Calculated properties

## Sn2GeC2 [R3m]
MACE-MPA-0 (machine-learned potential) results
volume per atom: 17.0 Å³ per atom

## Sn3Ge4Si5 [P3m1], (0001) plane strained biaxially by -0.5%
GFN1-xTB (tight binding) results
volume per atom: 25.2 Å³ per atom

## SnMoS4 [Imma], at 1.5 GPa
PBEsol results
volume per atom: 20.9 Å³ per atom

## rhombohedral elemental antimony
revPBE results
volume per atom: 32.7 Å³ per atom
experiment: volume 30.20 Å³/atom (diffraction)

## aluminium antimonide (AlSb) [Cmcm]
PBEsol results
volume per atom: 22.5 Å³ per atom
experiment: AlSb (F-43m): volume 28.86 Å³/atom (diffraction)

## ordered Si2.5Ge0.5C2 [R3m]
MACE-MPA-0 (machine-learned potential) results
remark: doubtful: this method may have relaxed the cell to another structure than the given one
volume per atom: 12.5 Å³ per atom

## Zn2SnGeN4 [Pc]
PBEsol results
volume per atom: 12.4 Å³ per atom

## LiSbTe2 [P-3m1], ε_[0001] = -3%, uniaxial
PBEsol results
volume per atom: 27.0 Å³ per atom

## fcc elemental tin
GFN1-xTB (tight binding) results
volume per atom: 20.1 Å³ per atom
experiment: Sn (I41/amd): volume 27.06 Å³/atom (298 K, diffraction)

## IrPt [R-3m]
LDA results
volume per atom: 14.4 Å³ per atom

## palladium disulfide (PdS2) [Pbca], (001) plane strained biaxially by -1.6%
vdW-DF-C09 results
volume per atom: 17.7 Å³ per atom
experiment: unstrained PdS2 (Pbca): volume 18.99 Å³/atom (diffraction)

## ScInN2 [R-3m], +2% biaxial strain in the (0001) plane
PBE results
volume per atom: 12.7 Å³ per atom

## ScTaP2 [P-6m2], P-6m2-type order, 30% pairs of dissimilar atoms
PBEsol results
volume per atom: 16.7 Å³ per atom

## cubic zinc monoselenide, (001) plane strained biaxially by +2%
RPBE+D3 results
volume per atom: 23.1 Å³ per atom
experiment: unstrained ZnSe (F-43m): volume 22.76 Å³/atom (diffraction)

## HgZnS2 [Cm], +3% uniaxial strain along [010]
PBEsol results
volume per atom: 22.4 Å³ per atom

## antimony(III) selenide (Sb2Se3) [C2/m]
PET-OMAD-S+D3(BJ) (machine-learned potential) results
volume per atom: 24.3 Å³ per atom
experiment: Sb2Se3 (Pnma): volume 27.09 Å³/atom (diffraction)

## K2NiF4-type Sr2HfO4
r2SCAN results
volume per atom: 15.2 Å³ per atom

## Pt6AgZn [P4/mmm]
PET-OMAD-S (machine-learned potential) results
volume per atom: 14.9 Å³ per atom

## zincblende aluminum monophosphide
WC results
volume per atom: 20.8 Å³ per atom

## breithauptite (nickel monoantimonide), ε_[0001] = -2%, uniaxial
MACE-MPA-0 (machine-learned potential) results
volume per atom: 17.6 Å³ per atom
experiment: unstrained NiSb (P63/mmc): volume 17.28 Å³/atom (diffraction)

## Ti2TaNbSi8 [Pm]
PET-OMat-S (machine-learned potential) results
volume per atom: 14.7 Å³ per atom

## AlBN2 [P-6m2], at 3 GPa
PBE+D3 results
volume per atom: 11.4 Å³ per atom

## SnSi2O6 [C222], at 4 GPa
BLYP results
volume per atom: 15.9 Å³ per atom

## ordered Mg0.375Zn0.625O [Cm], ε_[100] = -0.5%, uniaxial
PBEsol results
volume per atom: 11.8 Å³ per atom